DFT results

formula; space group; case; method; remark; result; experiment
In3PAs2; Cmc21; -; PET-OMat-S (machine-learned potential); -; "lowest optical phonon at the zone centre (negative if imaginary) 43.80 cm⁻¹; mean lattice thermal conductivity at 300 K 26.75 W/(m K); mean lattice thermal conductivity at 300 K with a single isotope of each element 26.80 W/(m K)"; -
MgInAlSe4; I-4; -; r2SCAN+D3(BJ)-ATM; doubtful: it includes the strain energy of another functional's geometry; energy of formation -1.04 eV per atom; -
V3Ir5; Amm2; -; PET-OMat-S (machine-learned potential); -; bulk modulus 281 GPa; -
MgLaPt2P2; P-3m1; -; r2SCAN; -; "elastic constant C33 127.6 GPa; elastic constant C44 18.63 GPa; Poisson's ratio (Hill average) 0.372; longitudinal speed of sound in a polycrystal 4.168 km/s; transverse speed of sound in a polycrystal 1.883 km/s; elastic Debye temperature 237.6 K"; -
boron phosphide (BP); P-6m2; -; r2SCAN+rVV10; -; lowest optical phonon at the zone centre (negative if imaginary) 40.51 cm⁻¹; -
NiAg3In2; P-3m1; -; HISS; without LO-TO splitting; top optical phonon 163 cm⁻¹; -
FeRh2In; P4/mmm; uniaxially strained by -4.5% along [100]; r2SCAN+rVV10; -; "density of states within about 0.2 eV of the Fermi level 0.399 states/eV per atom; mean Fermi velocity 4.742 10⁵ m/s; spin polarisation near the Fermi level -23.40 %; largest spin moment on one atom 3.450 μB; uniaxial stress, positive in tension -6.804 GPa"; -
LiRh; P-6m2; -; r2SCAN+rVV10; -; density of states within about 0.2 eV of the Fermi level 0.806 states/eV per atom; -
NbHfS4; P-6m2; -; r2SCAN+D3(BJ); -; energy of formation -1.44 eV per atom; -
Sr2ScSbO6; C2/m; -; PBEsol; without LO-TO splitting; top optical phonon 769 cm⁻¹; -
barium peroxide (BaO2); Pa-3; -; r2SCAN; -; volume 19.0 Å³ per atom; BaO2 (I4/mmm): volume = 16.52 Å³/atom (diffraction)
KNa2Au3Sb2; R-3m; -; PBEsol; -; energy of formation -0.38 eV per atom; -
Mg6In2O; P4/mmm; -; TM; -; energy of formation -0.58 eV per atom; -
PbSiGe4; Cc; -; TM; doubtful: it includes the strain energy of another functional's geometry; energy of formation 0.16 eV per atom; -
Rh6SnSb; Fm-3m; -; r2SCAN; -; resistivity at 300 K 31.3 μΩ cm; -
MoPdNi2Ge2; P4mm; -; SCAN; -; calculated band gap 0.00 eV; -